* hexagonal C6Li in #191: r2SCAN atomic volume 8.4 Å³/atom
* orthorhombic B5CTm2 in #26: PBEsol atomic volume 10.5 Å³/atom
* trigonal Cs2F6Pb in #164: r²SCAN0 atomic volume 19.7 Å³/atom
* orthorhombic BiS3Sb in #62: r²SCAN+D4 atomic volume 25.0 Å³/atom
* orthorhombic P2S3 (diphosphorus trisulfide) in #34: r²SCAN+rVV10 atomic volume 22.9 Å³/atom
* rhombohedral C3Cl2Hf2Zr2 in #166: r²SCAN+D4 atomic volume 15.7 Å³/atom
* trigonal BaSn2Te3 in #164: r²SCAN+rVV10 atomic volume 35.6 Å³/atom
* rhombohedral GeI2 (germanium diiodide) in #166: rev-vdW-DF2 atomic volume 35.9 Å³/atom; vs experiment: GeI2 (P-6m2): volume 32.94 Å³/atom (diffraction)
* trigonal CsCu3O2 in #164: r2SCAN atomic volume 21.0 Å³/atom; vs experiment: volume 21.65 Å³/atom (diffraction)
* TlInTe2 in R3m: r²SCAN+rVV10 atomic volume 37.1 Å³/atom; vs experiment: TlInTe2 (I4/mcm): volume 32.38 Å³/atom (diffraction)
* trigonal HK2 in #164: r2SCAN atomic volume 37.3 Å³/atom
* monoclinic As3CsHf2Te6Zr4 in #12: PBEsol atomic volume 30.9 Å³/atom
* Co2V2O7 in P21/c: r²SCAN+U atomic volume 11.7 Å³/atom; vs experiment: volume 11.71 Å³/atom (diffraction)
* monoclinic Ge5S6 in #12: r²SCAN+D4 atomic volume 25.4 Å³/atom
* inverse perovskite rubidium auride oxide: r2SCAN atomic volume 33.4 Å³/atom; vs experiment: volume 33.29 Å³/atom (diffraction)
* Co2Si3Se3 in R-3: r²SCAN+rVV10 atomic volume 16.5 Å³/atom
* CaAs2O6 in C2/c: r2SCAN atomic volume 15.1 Å³/atom
* tetragonal FeNi9 in #83: r2SCAN atomic volume 10.6 Å³/atom
* Be5Si2N6 in Cm, no spin: HSE06 atomic volume 7.7 Å³/atom
* tetragonal AsBi4Si23W12 in #129: r2SCAN atomic volume 15.6 Å³/atom
* LaAlN2 in I-42d: r2SCAN atomic volume 14.1 Å³/atom
* MgSbSe2I in P21/m: HSE06+D3 atomic volume 28.1 Å³/atom
* SrHfP2 in R-3m: r²SCAN+rVV10 atomic volume 22.5 Å³/atom
* orthorhombic O2PbZn in #62: HSE06 atomic volume 17.0 Å³/atom
* orthorhombic beryllium silicon nitride: r2SCAN atomic volume 8.3 Å³/atom; vs experiment: volume 8.36 Å³/atom (diffraction)
* hexagonal Cu3O11Ta3Ti in #182: r²SCAN+U atomic volume 11.5 Å³/atom
* SrCu9Ge4 in I4/mcm: r2SCAN atomic volume 14.3 Å³/atom; vs experiment: volume 14.55 Å³/atom (diffraction)
* parsonsite (O10P2Pb2U): HSE06 atomic volume 15.9 Å³/atom; vs experiment: volume 15.32 Å³/atom (diffraction)
* orthorhombic (NO)(BF4) (nitrosonium tetrafluoroborate) in #19: HSE06+D3 atomic volume 12.2 Å³/atom
* Cs4Te3S3 in P21: r²SCAN+rVV10 atomic volume 37.9 Å³/atom
* tetragonal Al4CuSc in #123: r2SCAN atomic volume 15.7 Å³/atom
* rock salt yttrium monotelluride in #225: r2SCAN atomic volume 29.3 Å³/atom; vs experiment: volume 28.57 Å³/atom (diffraction)